First-principles data

Compound  Space group  System  Theory  Volume [Å³/atom]  experimental value
Ge5C7  P3m1  at 1 GPa  r2SCAN+rVV10  11  -
ordered TiS0.4Se1.6  P-3m1  -  PBE+D3(BJ)  20  -
rutile TiO2  P4_2/mnm  -  revPBE  11  volume = 10.39 Å³/atom (300 K, diffraction)
Cd3S2Se  P3m1  -  PBE+D3(BJ)  26  -
Zr5CuPb3  P6_3/mcm  -0.5% (0001) biaxial strain  MACE-MPA-0 (machine-learned potential)  22  -
ZrTiH2  Pmmm  -2% biaxial strain in the (010) plane  DFT (PBE)  11  -
HfZrN  Pm  +1.5% (001) biaxial strain  r2SCAN meta-GGA  16  -
LiBaB3S6  Cc  +1% biaxial strain in the (001) plane  PET-OMat-S (machine-learned potential)  24  unstrained LiBaB3S6 (Cc): volume = 22.00 Å³/atom (diffraction)
Li2BiNbO6  R3  -  WC  11  -
Hf2ZrS3Se3  P3m1  +1.5% (0001) biaxial strain  PET-MAD-S 1.6+D3(BJ) (machine-learned potential)  24  -
Cd4S3Te  P3m1  -2.4% biaxial strain in the (0001) plane  PET-MAD-S 1.6 (machine-learned potential)  27  -
PbHfO3  R3m  -  DFT (PBE)  15  PbHfO3 (Pbam): volume = 13.97 Å³/atom (diffraction)
ordered In0.5Ga0.5Se  R3m  -  PBE+D3(BJ)  27  -
FeSb2  Pnnm  -  DFT (PBEsol)  19  volume = 20.32 Å³/atom (diffraction)
Gd2SiMoO8  I-4  -  DFT (PBEsol)  12  -
Cs2AgGaCl6  P-3m1  +1.6% [0001] uniaxial strain  SevenNet-l3i5+D3(BJ) (machine-learned potential)  29  -
nitratine (NaNO3)  -  -  SevenNet-0 (machine-learned potential)  13  volume = 12.48 Å³/atom (293 K, diffraction)
BaSi2  P6/mmm  -  DFT (PBE)  26  volume = 26.87 Å³/atom (diffraction)
ScCu2InO4  P-3m1  -3% (0001) biaxial strain  MACE-MPA-0 (machine-learned potential)  13  -
ScTaIn2As2  F222  -  PW91  20  -
RuNiGe2  P4/mmm  +1.5% (001) biaxial strain  DFT (PBE)  14  -
Si4Ge3Sn  Pm  -2% biaxial strain in the (001) plane  DFT (PBEsol)  22  -
Fe2MnNi9  Cmmm  -  DFT (PBEsol)  11  -
Hg2P3Cl  C2/c  +0.8% [100] uniaxial strain  PET-OMAD-S (machine-learned potential)  22  -
stannite-type Cu2ZnSnSe4  -  -3% [001] uniaxial strain  DFT-LDA  22  unstrained Cu2ZnSnSe4 (I-42m): volume = 22.93 Å³/atom (diffraction)
IrNiGeSi  Pm  -0.75% (001) biaxial strain  PET-MAD-S 1.6 (machine-learned potential)  14  -
CoAgAl5  Cm  -  DFT (PBEsol)  15  -
Ta2MoHg  Fm-3m  at 4 GPa  DFT-LDA  17  -
ordered Zr0.5Ti0.5O2  C2/m  +1.6% [010] uniaxial strain  MACE-MPA-0+D3(BJ) (machine-learned potential)  14  -
tetragonal AgI  P4/nmm  -  PBE+D3(BJ)  30  AgI (P6mm): volume = 34.45 Å³/atom (diffraction)
spinel MgRh2O4  -  -  PET-OMat-S+D3(BJ) (machine-learned potential)  11  volume = 11.08 Å³/atom (diffraction)
Mg6AgSb  Amm2  -  PET-OMat-S (machine-learned potential)  22  -